DFT results

With r²SCAN, we obtain for CaCu3Al2Ta2O12 (#201) a theoretical electronic band gap of 1.62 eV.
Calculations on Co4Al3Ge (Im-3m) with r²SCAN yield a theoretical electronic band gap of 0.00 eV.
In experiments on InSe (R3m), the band gap is 1.32 eV (rhombohedral, indirect). Calculations on γ-InSe (R3m) with DD-r2SCANH with spin-orbit coupling yield a theoretical electronic band gap of 1.54 eV.
With HSE06+D3, we obtain for Rb2BaO2 (#19) a theoretical electronic band gap of 2.98 eV.
With r²SCAN, we obtain for GaZr4N4 (#63) a theoretical electronic band gap of 0.00 eV.
Experiment gives Zr3Al (Pm-3m) a band gap of 0 eV (a metal, no gap). Calculations on L12 Zr3Al with r²SCAN yield a theoretical electronic band gap of 0.00 eV.
Calculations on Zn2GaO3F (#76) with HSE yield a theoretical electronic band gap of 3.58 eV.
Experimentally, SrGeO3 (Pm-3m) has a band gap of 2.8 eV (cubic perovskite). With DD-r2SCANH with spin-orbit coupling, we obtain for cubic perovskite SrGeO3 a theoretical electronic band gap of 3.05 eV.
With HSE, we obtain for TaPtGa (#216) a theoretical electronic band gap of 1.65 eV.
Calculations on Ba2InAlO5 (#139) with HSE yield a theoretical electronic band gap of 4.15 eV.
Calculations on ordered Mn2Ga0.5Al2.5 (#12) with r²SCAN yield a theoretical electronic band gap of 0.00 eV.
Calculations on PbS3 (#113) with HSE yield a theoretical electronic band gap of 1.12 eV.
Calculations on BeCdGe2As4 (#7) with HSE yield a theoretical electronic band gap of 1.03 eV.
When LiGaO2 (Pna21) is measured, the optical gap is 5.6 eV (at an unstated temperature, on a sample made by ion exchange). With HSE, we obtain for LiGaO2 (Pna21) a theoretical electronic band gap of 5.09 eV.
With r²SCAN, we obtain for V-phase Sc2AlSi2 a theoretical electronic band gap of 0.00 eV.
Calculations on CrVO4-type TiSiO4 with HSE yield a theoretical electronic band gap of 3.32 eV.
With HSE, we obtain for Fe2TaGa (Fm-3m) a theoretical electronic band gap of 0.00 eV.
Calculations on Pb2O3 (#14) with DD-r2SCANH with spin-orbit coupling yield a theoretical electronic band gap of 2.27 eV.
Calculations on Nb2CuAl3 (#166) with r²SCAN yield a theoretical electronic band gap of 0.00 eV.
Calculations on Rb2HfO2F2 (#139) with DD-RSH-CAM with spin-orbit coupling yield a theoretical electronic band gap of 6.95 eV.
Calculations on PbY8Ta3O21 (#5) with r2SCANh yield a theoretical electronic band gap of 1.68 eV.
With HSE, we obtain for Pb15TiO17 (Pmm2) a theoretical electronic band gap of 1.93 eV.
With HSE, we obtain for Mg3(BO3)2 (#58) a theoretical electronic band gap of 7.27 eV.
With DD-r2SCANH with spin-orbit coupling, we obtain for t-BaSnF4 a theoretical electronic band gap of 6.06 eV.